Calculated properties

According to HSE, Mg2PtSr (R3m) (remark: doubtful: it includes the strain energy of another functional's geometry) has a formation energy of -0.56 eV/atom. At the LAK level, Ba3N3Ta (Cmcm) (remark: doubtful: it includes the strain energy of another functional's geometry) shows a formation energy of -0.97 eV/atom. At the HSE level, FePd3 (I4/mmm) (remark: doubtful: it includes the strain energy of another functional's geometry) shows a formation energy of -0.35 eV/atom. In the lab, FePd3 (Pm-3m) shows a formation enthalpy of -63.99 kJ/mol (high-temperature direct synthesis calorimetry). At the r2SCAN+rVV10+SOC level, Ba6Pt2Au (P-31m) (remark: doubtful: it includes the strain energy of another functional's geometry) shows a formation energy of -0.59 eV/atom.